Within r²SCAN, a (11-20)-oriented surface of sudburyite (PdSb) is found to have a γ_surf of 0.78 J/m^2.
A Br atom occupying a Se lattice site (BrSe) in GeIn2Se4 [C2/m] was studied in a hydrogen-like model (on r2SCAN+rVV10's band mass) (remark: a hydrogen-like estimate), where its HSE06 donor charge transition level below the conduction band minimum equals 0.00 eV and its deepest defect level from the nearest band edge (HSE06) equals 0.00 eV.
A neutral O vacancy in PbO [P4/nmm] was studied in r²SCAN, where its vacancy-induced change in total magnetic moment equals 0.00 Bohr magnetons.
Within r²SCAN, a neutral Hf vacancy in Ba2HfO4 [I4/mmm] (Hf-rich) is found to have a defect formation enthalpy ΔHf of 15.90 eV.
Within r²SCAN, Nb2Co12P7 [P-6] is found to have a modulus of elasticity in shear of 111 GPa and a modulus of elasticity in tension of 288 GPa.
AuO4Rb4 [I4/m] was studied in r²SCAN (remark: the magnetic order is undecided), where its maximum local magnetic moment equals 0.24 Bohr magnetons, its μ0M equals 0.06 T and its lowest energy among non-FM spin configurations, referenced to FM equals 1 meV per magnetic atom.
Within r²SCAN, F5MgSb [P2_1/c] is found to have a net magnetization of 0.00 μB/atom.
Within r2SCAN+rVV10, MgAl(HAsO4)(AsO4)·2H2O [P2_1] is found to have a mass density of 3.10 g/cc, a formation energy ΔEcp relative to the most competing phases of 22 meV/atom and a cohesive energy (E_coh) of 4.46 eV atom⁻¹.
F3Tl2 [C2/m] was studied in HSE06, where its computed Eg equals 2.33 eV.
Within r2SCAN+rVV10, Ge2Rb2S5 [C2/c] is found to have a net magnetization of 0.00 μB/atom.
Within r2SCAN+rVV10, the (0001) surface of InGa3Se4 [P3m1] is found to have a γ_surf of 0.13 J/m^2.
Within r2SCAN+rVV10, a (211)-oriented surface of IrMgNi [Imma] is found to have a γ_surf of 2.17 J/m^2.
A (010)-oriented surface of Er2SbSe [Pmmn] was studied in r²SCAN (remark: on (010), next to Er), where its r2SCAN dissociative adsorption energy of NH3 (adjacent fragments) equals -0.17 eV.
A Mo atom occupying a Cd lattice site (MoCd) in CdS3Zn2 [Cc] was studied in the study of a defect in HSE06 (with r2SCAN's lattice and size correction), where its HSE06 donor charge transition level below the conduction band minimum equals 0.49 eV and its deepest defect level from the nearest band edge (HSE06) equals 1.14 eV.
3R-MoS2 was studied in r2SCAN+rVV10, where its formation energy per atom equals -1.00 eV atom⁻¹. Measurements on MoS2 (P63/mmc) find a formation enthalpy of -275.7 kJ/mol (298 K).
Within r²SCAN, a (211)-oriented surface of In2Ru [P4/mmm] is found to have a WF of 4.37 eV.